DFT results

DFT (r2SCAN) run on monoclinic Al2Ga2NAs3 (Cm) finished: density = 4.667 g/cm³, mean distance to the nearest neighbour = 2.208 Å, lattice constant a = 12.58 Å, lattice constant b = 3.767 Å, lattice constant c = 6.602 Å, β of the conventional cell = 100.6 °
DFT-PBEsol run on tetragonal Co2AlGe (P4/mmm) finished: elastic constant C12 = 107.1 GPa, elastic constant C13 = 156.2 GPa, elastic constant C33 = 285.7 GPa, elastic constant C44 = 109.1 GPa, largest spin moment on one atom = 0.622 μB, Poisson's ratio (Hill average) = 0.302
PET-MAD-S 1.6+D3(BJ) (machine-learned potential) run on tetragonal Rb4TeHI (I4mm) finished: formation energy = -1.1 eV/atom
PBEsol+SOC run on MnCo2CuN (P4/mmm) finished: calculated band gap = 0.0 eV
hybrid DFT (HSE06) run on orthorhombic Ti2VSi3 (Amm2) finished: density of states within about 0.2 eV of the Fermi level = 0.327 states/eV per atom
DFT (LDA) run on trigonal MoCl6 (P-31m) finished: lowest optical phonon at the zone centre (negative if imaginary) = 75.00 cm⁻¹
DFT-PBEsol run on orthorhombic Ti4TaV3Mn2 (Amm2), +1% uniaxial strain along [100] finished: volume = 14 Å³/atom
MACE-MPA-0 (machine-learned potential) run on triclinic ZnCd3Sb4P4 (P1) finished: transverse speed of sound in a polycrystal = 1.514 km/s, elastic Debye temperature = 169.0 K
r2SCAN+D4 run on Rb2K3NaO2Te (Pmm2) finished: mean electron effective mass = 0.46 m_e
DFT (r2SCAN) run on rhombohedral NiSiO3 (R3c) finished: density = 5.327 g/cm³, mean distance to the nearest neighbour = 1.802 Å, lattice constant a = 4.811 Å, lattice constant c = 12.58 Å, mean distance from the Si site to its 6 nearest neighbours = 1.819 Å
hybrid DFT (HSE06) run on tetragonal MgCd2HgS4 (I-42m) finished: calculated smallest direct gap = 2.176 eV
r2SCANh run on cubic Ca2Si finished: calculated band gap = 1.2 eV; vs lab value: Ca2Si (Pnma): band gap 0.9 eV (298 K, from conductivity slope or optical absorption edge, not stated which)
r2SCAN+D3(BJ) run on CdAsSe3 (R-3) (remark: without LO-TO splitting) finished: highest zone-center phonon frequency = 299 cm-1
SevenNet-0 (machine-learned potential) run on tetragonal TiSiO4 (I-4), +1% biaxial strain in the (001) plane finished: volume = 21 Å³/atom
RPA@r2SCAN run on cinnabar-type HgSe finished: formation energy = -0.2 eV/atom; vs lab value: HgSe (α, F-43m): formation enthalpy -57.011 kJ/mol (298 K)
MACE-MPA-0 (machine-learned potential) run on AlB2-type MnB2 (P6/mmm), +0.75% uniaxial strain along [1-100] finished: volume = 7 Å³/atom; vs lab value: unstrained MnB2 (P6/mmm): volume 7.93 Å³/atom (diffraction)